When NiRhCo8 (P4/m, #83) is calculated with BEEF-vdW, the heat of formation is 0.02 eV/atom. When zinc blende ZnO (shear strain of +2.25% between the [001] and [110] directions) is calculated with rigid-ion Morse (force field), the elastic strain energy is 1.269 meV atom⁻¹ and the τ is 1.552 GPa. When MgCaO2 (R-3m, #166) (-2.4% biaxial (0001) strain at constant perpendicular cell length) is calculated with SevenNet-l3i5 (machine-learned potential), the elastic strain energy is 12.30 meV atom⁻¹ and the average in-plane normal stress (+ tensile, − compressive) is -7.313 GPa. When β-BaZrP2O8 is calculated with GGA-PBEsol (remark: without LO-TO splitting), the highest-frequency Γ mode without LO–TO splitting is 1182 1/cm. When Lu4CS2 (Cmmm, #65) is calculated with GGA-PBEsol, the heat of formation is -1.33 eV/atom. We ran rVV10 on LiScI4 (P2/m, #10) and found that its K0 is 18 GPa. We ran GGA-PBEsol on ordered LaTe0.5S0.5 (R-3m, #166) and found that its bulk resistivity × MFP, basal plane is 29.75 10⁻¹⁶ Ω m², its Hill-averaged Poisson ratio is 0.292, its longitudinal acoustic velocity (polycrystalline average) is 4.319 km/s, its vt (polycrystal) is 2.341 km/s and its elastic-constant Debye temperature TD is 255.1 K. We ran rSCAN on KCdSb (P63/mmc, #194) and found that its electron band mass is 0.04 m0. When TaPdAl (I4mm) is calculated with rev-vdW-DF2, the density of states within about 0.2 eV of the Fermi energy is 0.344 states/eV per atom and the average Fermi velocity is 4.708 10⁵ m/s. We ran LDA on CoNiCuAl3 (P3m1, #156) (under biaxial strain of +0.8% in the (11-20) plane) and found that its density of states within about 0.2 eV of the Fermi energy is 0.411 states/eV per atom. We ran AM05 on Ag4CuNCl2 (Immm, #71) and found that its lowest optical-branch frequency at the BZ center (negative for an imaginary mode) is -33.04 1/cm. When TiCo2Al2 (I4/mmm, #139) is calculated with PBEsol+DMFT, the largest paramagnetic-state d-shell local moment at long times is 0.666 Bohr magnetons, the maximum equal-time d-shell moment is 1.663 Bohr magnetons and the QP mass enhancement is 2.120. When antiperovskite La3InN (Pm-3m) is calculated with LDA, the atomic volume is 25.3 Å³/atom. In experiments on it, the volume is 26.96 Å³/atom (diffraction). When LuAsS2 (Cm, #8) is calculated with r²SCAN, the ε(0) is 11.1. We ran r²SCAN on HfTaN (P3m1, #156) and found that its bulk resistivity × MFP, basal plane is 27.13 10⁻¹⁶ Ω m² and its c-axis resistivity–mean free path product is 19.86 10⁻¹⁶ Ω m². When Ge2Si (Imm2) is calculated with vdW-DF-cx, the computed bandgap is 0.60 eV. When Sr2PtZn (R3m, #160) is calculated with PET-OMat-S (machine-learned potential), the heat of formation is -0.61 eV/atom. When HgZn3SeTe3 (P3m1, #156) is calculated with r²SCAN (remark: without LO-TO splitting), the highest-frequency Γ mode without LO–TO splitting is 216 1/cm. We ran SevenNet-0 (machine-learned potential) on Mg3Pd2Ag3 (P-62m, #189) and found that its K0 is 75 GPa. We ran GGA-PBEsol on Sc4CS2 (Cmmm, #65) and found that its elastic-constant Debye temperature TD is 546.3 K. We ran r²SCAN on MgMnO3 (R-3, #148) (remark: not the ground state) and found that its magnetization M is 0.60 μB/atom. When CeOHI (R-3m, #166) is calculated with rVV10 (remark: without LO-TO splitting), the highest-frequency Γ mode without LO–TO splitting is 1073 1/cm. We ran r²SCAN on Zn2GeSiSb3P (P1, #1) and found that its electron band mass is 0.16 m0. We ran HSE12 on CdSe (Fm-3m) (+1% biaxial strain in the (001) plane) (remark: without LO-TO splitting) and found that its highest-frequency Γ mode without LO–TO splitting is 97 1/cm. Experiment gives unstrained CdSe (wurtzite, P63mc) a zone-centre TO phonon of 174 cm⁻¹ (E1, Raman).